{"compound": "monoclinic Hg2OCl", "space_group": "C2/c", "method": "r2SCAN meta-GGA", "mean atomic volume [Å^3/atom]": 21, "experiment": "volume = 20.19 Å³/atom (diffraction)"}
{"compound": "trigonal Lu3As2Se", "space_group": "P-3m1", "method": "r2SCAN meta-GGA", "mean atomic volume [Å^3/atom]": 23}
{"compound": "hexagonal ErFe6Ge6", "space_group": "P6/mmm", "method": "r2SCAN meta-GGA", "mean atomic volume [Å^3/atom]": 14}
{"compound": "Ca3Pt8Ag", "space_group": "R3m", "method": "r2SCAN meta-GGA", "mean atomic volume [Å^3/atom]": 18}
{"compound": "monoclinic Sc8Pd2Pt", "space_group": "C2/m", "method": "r2SCAN meta-GGA", "mean atomic volume [Å^3/atom]": 21}
{"compound": "orthorhombic TlAgF5", "space_group": "Immm", "method": "r2SCAN meta-GGA", "mean atomic volume [Å^3/atom]": 17}
{"compound": "tetragonal Sc5Au4Al", "space_group": "P4/mmm", "method": "r2SCAN meta-GGA", "mean atomic volume [Å^3/atom]": 19}
{"compound": "C10H12N2O7", "space_group": "P1", "method": "r²SCAN+rVV10", "mean atomic volume [Å^3/atom]": 9, "experiment": "volume = 9.33 Å³/atom (298 K, diffraction)"}
{"compound": "CsCO", "space_group": "I4/mmm", "method": "r2SCAN meta-GGA", "mean atomic volume [Å^3/atom]": 22}
{"compound": "tetragonal NiCrSbO6", "space_group": "P42nm", "method": "r²SCAN+U", "mean atomic volume [Å^3/atom]": 10}
{"compound": "nickelblödite (Na2Ni(SO4)2·4H2O)", "method": "r²SCAN+U", "mean atomic volume [Å^3/atom]": 10, "experiment": "volume = 9.82 Å³/atom (294 K, diffraction)"}
{"compound": "Rb2PuBr4Cl2", "space_group": "C2/m", "method": "r²SCAN+rVV10", "mean atomic volume [Å^3/atom]": 33}
{"compound": "cubic ScHfRu2", "space_group": "Fm-3m", "method": "r2SCAN meta-GGA", "mean atomic volume [Å^3/atom]": 16}
{"compound": "alpha-VTeO4", "space_group": "P21/c", "method": "r²SCAN+U+rVV10", "mean atomic volume [Å^3/atom]": 13, "experiment": "volume = 12.78 Å³/atom (diffraction)"}
{"compound": "tetragonal SrCa2Y", "space_group": "P4/mmm", "method": "r2SCAN meta-GGA", "mean atomic volume [Å^3/atom]": 43}
{"compound": "Ru4CuGa5", "space_group": "P4/mmm", "method": "r2SCAN meta-GGA", "mean atomic volume [Å^3/atom]": 13}